Calculations on cubic BaSnO3 (Pm-3m, no. 221) (at 20 GPa) with PBE+D3(BJ)+SOC yield a computed VBM–CBM gap of 1.55 eV. As measured, BaSnO3 (perovskite, Pm-3m) at ambient pressure has a band gap of 3.1 eV. Calculations on cubic BAs (F-43m) with GW (G₀W₀@PBEsol) yield a computed VBM–CBM gap of 1.75 eV. Measurements on it find a band gap of 1.82 eV (cubic (zinc blende), single crystal, 300 K, UV-visible absorption).